Calculated properties

DFT (PBEsol) run on Nb1 Pt3 (No. 123) finished: mean atomic volume = 15.4 Å³ per atom [experiment: Nb1 Pt3 (P21/m): volume = 15.35 Å³/atom (diffraction)]
r²SCAN+rVV10 run on 2H-WTe2 (No. 194), (0001) in-plane biaxial strain of +0.8% finished: mean atomic volume = 26.0 Å³ per atom
DFT (r2SCAN) run on La1 N1 Sb1 Zn1 (No. 160) finished: mean atomic volume = 23.1 Å³ per atom
HISS run on Li3 Se2 Te2 V1 (No. 35) finished: mean atomic volume = 32.7 Å³ per atom
DFT (r2SCAN) run on MgZnHgO3 (P2/m) finished: mean atomic volume = 11.9 Å³ per atom
DFT (r2SCAN) run on Ba2CuO2F (R-3m) finished: mean atomic volume = 21.5 Å³ per atom
hybrid DFT (HSE06) run on Ge4 N4 Pt1 Zn1 (No. 132) finished: mean atomic volume = 31.7 Å³ per atom
LAK run on Br2 Cl2 Cs2 Pt1 (No. 25) finished: mean atomic volume = 39.4 Å³ per atom
BEEF-vdW run on RhIn6 (P4/mmm) finished: mean atomic volume = 25.8 Å³ per atom
DFT (PBEsol) run on Ga1 N1 Sr1 Zn1 (No. 129) finished: mean atomic volume = 17.8 Å³ per atom
PET-OMAD-S (machine-learned potential) run on Ag3 Al2 Au3 (No. 189) finished: mean atomic volume = 16.5 Å³ per atom
hybrid DFT (HSE06) run on Fe1 Rh2 Sc3 (No. 123) (remark: doubtful) finished: mean atomic volume = 16.9 Å³ per atom
DFT (r2SCAN) run on Cu1 La1 Si1 (No. 194), uniaxial strain ∥ [11-20]: -3% finished: mean atomic volume = 21.3 Å³ per atom [experiment: unstrained Cu1 La1 Si1 (P63/mmc): volume = 21.41 Å³/atom (diffraction)]
r²SCAN+SOC run on As3 Ga1 In3 Sb1 (No. 160) finished: mean atomic volume = 28.6 Å³ per atom
HSE06+D3(BJ) run on S4 W1 Zr1 (No. 8) finished: mean atomic volume = 18.6 Å³ per atom
DFT (LDA) run on Y2Tl2SSe3 (P3m1) finished: mean atomic volume = 26.0 Å³ per atom
B1WC run on Ag1 As1 In2 S2 (No. 119), at 1 GPa finished: mean atomic volume = 24.7 Å³ per atom
DFT (LDA) run on Ag1 Cd1 Cu1 Ge1 Te4 (No. 82) finished: mean atomic volume = 29.3 Å³ per atom
DFT (LDA) run on As2 Ge1 Sn1 Te4 Ti4 (No. 121), at 1.5 GPa finished: mean atomic volume = 19.2 Å³ per atom
hybrid DFT (HSE06) run on Pt3Au6ZnHg2 (Cmm2) finished: mean atomic volume = 17.2 Å³ per atom
PET-MAD-S 1.6 (machine-learned potential) run on Ga6 La1 (No. 123) finished: mean atomic volume = 20.4 Å³ per atom
PET-OMat-S (machine-learned potential) run on spinel Ni2GeO4, (001) in-plane biaxial strain of -1% finished: mean atomic volume = 10.2 Å³ per atom
DFT (PBEsol) run on InSiP (R3m) finished: mean atomic volume = 23.4 Å³ per atom
r²SCAN+D3(BJ) run on Se2 Zr1 (No. 166) finished: mean atomic volume = 26.2 Å³ per atom